r2SCAN+rVV10 run on perovskite SmGaO3 (remark: 4f moments left out) finished: net magnetization = 0.00 Bohr magnetons per atom
HSE run on TeO3 (space group R-3c) finished: computed minimum vertical gap between the valence and conduction bands = 3.02 eV, density ρ = 6.32 g cm⁻³, energy above the convex hull of competing phases = -15 meV per atom; vs observed: density 5.08 g/cm³ (288 to 298 K)
r²SCAN run on Mn13Ge2 (space group P-1, triclinic) finished: density ρ = 6.43 g cm⁻³, energy above the convex hull of competing phases = 51 meV per atom, E_coh = 3.35 eV per atom, DOS at E_F = 0.52 per eV per atom
r²SCAN run on Lu3CO2 (space group C2/c, monoclinic) finished: phonon-limited resistivity at room temperature along the most conductive direction (r2SCAN) = 14.79 uOhm cm, resistivity anisotropy ρ_max/ρ_min (r2SCAN) = 1.10, phonon contribution to the resistivity at 77 K (Ziman formula, r2SCAN meta-GGA) = 1.39 uOhm cm, phonon-limited temperature coefficient of resistivity α (r2SCAN, 300 K) = 0.441 % per K, electron transport lifetime τ_tr at room temperature (Drude model, r2SCAN) = 12.8 fs, r2SCAN plasma frequency = 4.98 eV
r2SCAN+U run on SrV3O8 (space group C2/c) finished: density ρ = 3.64 g cm⁻³, energy above the convex hull of competing phases = 1 meV per atom
r²SCAN run on Y2Ni2Ga (space group Immm, orthorhombic) finished: V/N = 18.4 Å³ per atom
Boltzmann equation in r2SCAN+rVV10 run on Cs2Mg3SnP4 (space group Cm) finished: r2SCAN BTE coherent share of κ_lat at room temperature = 3.51 %, maximum-to-minimum directional phonon thermal conductivity ratio at room temperature from vdW-corrected r²SCAN = 2.18, minimum over directions of the lattice thermal conductivity (LTC) at room temperature using r²SCAN with a dispersion correction = 1.66 W m-1 K-1, mean relative phonon linewidth at room temperature (dispersion-corrected r2SCAN) = 1.5 %, average lattice thermal conductivity at room temperature from the Boltzmann transport equation with r2SCAN = 2.49 W m-1 K-1
GLLB-SC run on Ag2MgGeO4 (space group I-4) finished: computed GLLB-SC direct–fundamental gap difference = 0.19 eV
r2SCAN with independent particles and HSE06's gap run on Sr2DyTaO6 (space group P21/c), gap: HSE06, wavelength: 470, thickness: 500 finished: difference in optical absorption threshold between polarizations = 0.07 eV, α(470 nm) = 0.00 per μm, photovoltaic efficiency limit for an absorber thickness of 500 nm = 0.0 %, high-frequency dielectric constant ε_∞ in the independent-particle approximation = 3.83, Abbe number (ν_d) = 39.3
r²SCAN run on (001) Fe8Co2Si surface (space group C2/m, monoclinic) finished: E_surf = 2.32 J/m^2
r2SCAN+rVV10 run on CdIn3AsTe4 (space group P1) finished: heat of formation = -0.44 eV per atom
r²SCAN run on (133) LaAg10Al2 surface (space group Fmmm, orthorhombic) finished: E_surf = 1.06 J/m^2
Boltzmann equation in PET-MAD, on a structure that the potential relaxed and DFT didn't run on ScGaO3 (space group C2/m), temperature: 300 finished: isotropic average of the lattice thermal conductivity κ_l at room temperature from MLP-based BTE calculations = 20.15 W m-1 K-1, lattice thermal conductivity (LTC) along the highest-LTC direction, MLFF-based BTE, 300 K = 28.57 W m-1 K-1, Boltzmann-transport lattice thermal conductivity κ_l along the poorest-conducting direction at room temperature from a machine-learned force field = 14.62 W m-1 K-1, ratio of κ_L along the most conductive direction to that along the least conductive at room temperature (Boltzmann transport, ML interatomic potential) = 1.95, MLIP-BTE average κ_lat at room temperature with no isotope scattering = 20.34 W m-1 K-1, average phonon linewidth-to-frequency ratio at room temperature from the Boltzmann transport equation with a machine-learned interatomic potential = 1.06 %
Boltzmann equation in PBEsol run on zinc-blende CdSe (space group F-43m, cubic), temperature: 300 finished: isotropic average of κ_ph at room temperature from the Peierls-Boltzmann equation at the PBEsol level = 8.49 W m-1 K-1, phonon thermal conductivity κ_ph in the direction where it is lowest, from the Boltzmann equation with the PBEsol functional at room temperature = 8.49 W m-1 K-1, κ_L,max/κ_L,min at room temperature from the PBEsol phonon BTE = 1.00, PBEsol-BTE average phonon linewidth normalized by frequency at room temperature = 2.60 %, fraction of lattice thermal conductivity due to wave-like tunneling at room temperature from the Boltzmann transport equation with PBEsol = 2.00 %; vs observed: CdSe (P63mc): thermal conductivity 9 W/(m K) (295 K)
GGA-PBEsol run on AlB2-type MgB2 (space group P6/mmm), (10-12) surface finished: E_surf = 2.15 J/m^2
r2SCAN+rVV10, from the Fermi surface run on CsRh2As2 (space group I4/mmm) finished: direction-averaged plasma frequency = 3.33 eV
r²SCAN run on AgAsSe (space group Pnma, orthorhombic) finished: net magnetization = 0.00 Bohr magnetons per atom
Boltzmann equation in r2SCAN+rVV10 run on GaGeSe (space group R-3m, rhombohedral) finished: r2SCAN BTE coherent share of κ_lat at room temperature = 0.32 %, max-to-min anisotropy ratio of the phonon thermal conductivity at room temperature from r²SCAN BTE calculations = 8.99, lowest directional κ_L at room temperature (r2SCAN, phonon BTE) = 2.19 W m-1 K-1, average relative linewidth ⟨Γ/ω⟩ at room temperature from the r2SCAN phonon Boltzmann equation = 0.63 %, average lattice thermal conductivity at room temperature from the Boltzmann transport equation with r2SCAN = 13.87 W m-1 K-1, average κ_lat (r2SCAN+vdW, 300 K, grain size 20 nm) = 3.34 W m-1 K-1
r²SCAN run on (110) Au2HfIn surface (space group Fm-3m, cubic) finished: work function φ = 4.61 eV
HSE run on CaGaP (space group Pnma) finished: net magnetization = 0.00 Bohr magnetons per atom
r²SCAN run on RbCuHfTe3 (space group P2_1/m, monoclinic) finished: r2SCAN Boltzmann-transport lattice thermal conductivity κ_l along the best-conducting direction at room temperature = 0.75 W m-1 K-1
r2SCANh run on Ruddlesden–Popper Sr3Ti2O7 (space group I4/mmm, tetragonal) (remark: without LO-TO splitting) finished: highest Γ-point phonon frequency = 702 cm^-1
r2SCAN+U run on Li2NiMn3O8 (space group R-3m) finished: largest atom-resolved magnetic moment = 2.65 μ_B, saturation magnetisation μ_0M_s = 0.60 T, energy advantage of parallel spin alignment over the best alternative arrangement = -27 meV per magnetic atom; vs observed: LiNi0.5Mn1.5O4 (cation-ordered cubic spinel, P4332): ordered moment 2.8 μB (for Mn, 5 K, neutron powder diffraction), saturation moment per atom 0.4571 μB (powder, 2 K, VSM magnetization isotherm)
r²SCAN run on ThRe2Si2 (space group Imma, orthorhombic) finished: bulk resistivity at room temperature = 57.4 uOhm cm